First-principles data

We ran r2SCAN+rVV10 on Sc₄Sb₂Se₉ in Cm, monoclinic (remark: doubtful: it includes the strain energy of another functional's geometry) and found that its heat of formation is -1.37 eV/atom. When LuNi₃Si₂ in P6/mmm, hexagonal is calculated with AM05, the near-Fermi-level density of states (DOS, window half-width ≈ 0.2 eV) is 0.665 states/eV per atom. We ran PBEsol on Fe₃Pt in Cmmm, orthorhombic (constrained to the Fe₃Ni lattice) and found that its near-Fermi-level density of states (DOS, window half-width ≈ 0.2 eV) is 1.006 states/eV per atom, its avg. Fermi velocity v_F is 3.580 10⁵ m/s, its DOS spin polarization near E_F is 7.57 %, its largest local spin magnetic moment μ_spin is 2.187 μ_B and its element-resolved orbital moment for the most magnetic element is 0.045 μ_B. When unstrained Fe3Pt (Pm-3m) is measured, the ordered moment is 2.7 μB (for Fe). We ran HSE06+BSE on PbInAlF6 in P312 and found that its binding energy of the first direct exciton is 1.088 eV, its energy of the first bright exciton is 3.228 eV and its n_BSE(589 nm) is 1.991. When ordered Ba₀.₅Ca₀.₅MoO₄ in I4̄, tetragonal is calculated with SevenNet-l3i5 (machine-learned potential), the cell volume per atom is 15.6 A^3/atom. We ran HSE06 on RbPbP in P63mc and found that its m_e* is 0.16 m₀. When AgPS in Pnma, orthorhombic (under +4.5% shear between [010] and [100]) is calculated with PET-OMAD-S (machine-learned potential), the ΔE vs. the undeformed cell is 1.155 meV atom⁻¹ and the shearing stress (τ) is 0.373 GPa. We ran WC on YZn₂Ga₂ in I4/mmm, tetragonal (remark: doubtful: it includes the strain energy of another functional's geometry) and found that its heat of formation is -0.41 eV/atom. When SnS2 in R-3m (at 1 GPa) is calculated with HSE06+D3(BJ), the calculated E_g^dir is 2.501 eV. Measurements on SnS2 (CdI2 type (C6), P-3m1) at ambient pressure find a smallest direct gap of 2.88 eV (direct transition, optical absorption). When Mn₂Co₃Sn in P3̄m1, trigonal is calculated with rMS-RPBEl, the magnetic moment per atom is 1.51 μ_B/atom. We ran LDA on Na3AlF6 in I4/mmm (at 15 GPa) and found that its cell volume per atom is 11.2 A^3/atom. Experiment gives Na3AlF6 (P21/c) at ambient pressure a volume of 11.75 Å³/atom (diffraction). When LaLuV₂O₈ in I4̄m2, tetragonal ((100) biaxial strain, ε_∥ = -2.4%, ε_⊥ = 0) is calculated with r²SCAN, the m_e* is 1.18 m₀. We ran SevenNet-0 (machine-learned potential) on Ta₈Nb₂Pd in C2/m, monoclinic (-0.8% [010] uniaxial strain) and found that its ΔE vs. the undeformed cell is 0.231 meV atom⁻¹ and its axial stress under uniaxial loading (tensile positive) is -0.518 GPa. When LaGaWO₆ in P312, trigonal is calculated with G0W0+BSE (remark: doubtful), the binding energy of the first direct exciton is 0.663 eV, the energy of the first bright exciton is 3.906 eV and the n_BSE(589 nm) is 2.218. We ran Buckingham (force field) on anatase TiO₂ in I4₁/amd, tetragonal ((001) biaxial strain, ε_∥ = +2%, ε_⊥ = 0) and found that its ΔE vs. the undeformed cell is 13.77 meV atom⁻¹ and its avg. in-plane stress (+ = tension) is 9.145 GPa. We ran vdW-DF-cx on Cs₄HgP₂ in R3̄m, rhombohedral and found that its Debye temperature from elastic constants is 114.9 K. We ran r²SCAN on LaScOS₂ in P4/nmm, tetragonal and found that its direction-averaged hole mass m_h (harmonic mean) is 0.862 m₀ and its median optical transition energy is 5.690 eV. When ordered MgMnS₁.₅Se₀.₅ in Cm, monoclinic (+3% [001] uniaxial strain) is calculated with MS2, the magnetic moment per atom is 0.00 μ_B/atom. We ran rVV10 on C16H28N2O2Zn in C2 and found that its heat of formation is -0.26 eV/atom. We ran MS1 on Mn₂FePtNi₂ in P4mm, tetragonal and found that its calculated energy band gap is 0.00 eV. We ran PBEsol on K2SnAs2 in Ibam (+1.6% uniaxial strain along [010], other dimensions held) and found that its direction-averaged hole mass m_h (harmonic mean) is 1.287 m₀, its ΔE vs. the undeformed cell is 0.859 meV atom⁻¹ and its axial stress under uniaxial loading (tensile positive) is 0.531 GPa. When ordered CoGa₀.₈Al₀.₂ in P4/mmm, tetragonal (+0.75% [110] uniaxial strain) is calculated with PBEsol, the ΔE vs. the undeformed cell is 0.562 meV atom⁻¹ and the axial stress under uniaxial loading (tensile positive) is 1.831 GPa. When AuMnZrS4 in Imma is calculated with PBEsol+DMFT, the largest long-lived d-shell local moment in the paramagnetic state is 4.122 μ_B and the maximum equal-time d-shell moment is 4.238 μ_B. When Mg₂Al₂CdS₆ in C2/m, monoclinic is calculated with PET-OMat-S (machine-learned potential), the min. optical phonon freq. at Γ (imag. as negative) is 73.54 1/cm.